{"compound": "chalcopyrite-type zinc germanium phosphide", "method": "PBE0", "average volume per atom [Å³/atom]": 20.1, "measured": "volume 20.05 Å³/atom (diffraction)"}
{"compound": "alpha-samarium", "space_group": "#166", "method": "SCAN", "average volume per atom [Å³/atom]": 33.0, "measured": "volume 33.12 Å³/atom (diffraction)"}
{"compound": "rock-salt LiBr", "space_group": "Fm-3m", "method": "hybrid DFT (HSE06)", "average volume per atom [Å³/atom]": 20.6, "measured": "volume 20.81 Å³/atom (diffraction)"}
{"compound": "Fe3Y", "space_group": "#166", "method": "MACE-MPA-0 (a learned potential that was trained on PBE), at its own relaxed structure and not DFT's", "average volume per atom [Å³/atom]": 15.6}
{"compound": "orthorhombic lead(II) bromide", "method": "HSEsol", "average volume per atom [Å³/atom]": 30.1, "measured": "volume 30.32 Å³/atom (diffraction)"}
{"compound": "hcp yttrium", "space_group": "#194", "method": "PBE+D3", "average volume per atom [Å³/atom]": 31.5, "measured": "volume 33.01 Å³/atom (diffraction)"}
{"compound": "potassium telluride (K2Te)", "space_group": "#225", "method": "DFT (r2SCAN)", "average volume per atom [Å³/atom]": 45.8, "measured": "volume 46.50 Å³/atom (diffraction)"}
{"compound": "tetragonal Pb2CsBr5", "method": "SCAN", "average volume per atom [Å³/atom]": 34.8}
{"compound": "B-type samaria", "method": "MACE-MPA-0 (a learned potential that was trained on PBE), at its own relaxed structure and not DFT's", "average volume per atom [Å³/atom]": 15.2, "measured": "volume 14.97 Å³/atom (diffraction)"}
{"compound": "orthorhombic europium(III) fluoride", "method": "vdW-DF2", "average volume per atom [Å³/atom]": 13.7, "measured": "volume 12.74 Å³/atom (diffraction)"}
{"compound": "Li2Mo2O5(SeO3)2", "space_group": "Pmn21", "method": "r2SCANh", "average volume per atom [Å³/atom]": 12.9}
{"compound": "manganese niobate (MnNb2O6)", "space_group": "#60", "method": "RPBE", "average volume per atom [Å³/atom]": 12.3, "measured": "volume 11.73 Å³/atom (diffraction)"}
{"compound": "Sn3HgCs2Se8", "space_group": "#19", "method": "RPBE", "remark": "it relaxed far from the starting structure", "average volume per atom [Å³/atom]": 44.1, "measured": "volume 33.20 Å³/atom (293 K, diffraction)"}
{"compound": "CoS2", "space_group": "Pa-3", "method": "MS2", "average volume per atom [Å³/atom]": 14.1, "measured": "volume 14.16 Å³/atom (295 K, diffraction)"}
{"compound": "OsSe2", "space_group": "Pa-3", "method": "rVV10", "average volume per atom [Å³/atom]": 18.9, "measured": "volume 17.52 Å³/atom (diffraction)"}
{"compound": "Ag2KSbS3", "space_group": "#2", "method": "DFT (r2SCAN)", "average volume per atom [Å³/atom]": 25.1, "measured": "volume 24.70 Å³/atom (293 K, diffraction)"}
{"compound": "cubic hafnium(IV) nitride", "method": "r2SCAN+D3", "average volume per atom [Å³/atom]": 10.7, "measured": "volume 10.75 Å³/atom (diffraction)"}
{"compound": "ScSI", "space_group": "#59", "method": "HSEsol", "average volume per atom [Å³/atom]": 29.9}
{"compound": "A15 Nb3Sn", "space_group": "Pm-3n", "method": "BLYP", "average volume per atom [Å³/atom]": 19.6, "measured": "volume 18.49 Å³/atom (diffraction)"}
{"compound": "alpha-LFP", "method": "revPBE+D3", "remark": "D3 may have made this false", "average volume per atom [Å³/atom]": 10.4, "measured": "volume 10.39 Å³/atom (293 K, diffraction)"}
{"compound": "Ag2MoI4O14", "space_group": "C2/c", "method": "vdW-DF-cx", "average volume per atom [Å³/atom]": 14.1, "measured": "volume 14.80 Å³/atom (293 K, diffraction)"}
{"compound": "orthorhombic calcium hydride", "method": "BLYP", "average volume per atom [Å³/atom]": 12.2, "measured": "volume 12.25 Å³/atom (150 K, diffraction)"}
{"compound": "Fe2Ta", "space_group": "#194", "method": "BLYP", "average volume per atom [Å³/atom]": 13.5}
{"compound": "lacunar spinel V4GaSe8", "space_group": "#216", "method": "B3LYP", "average volume per atom [Å³/atom]": 22.9, "measured": "volume 20.02 Å³/atom (diffraction)"}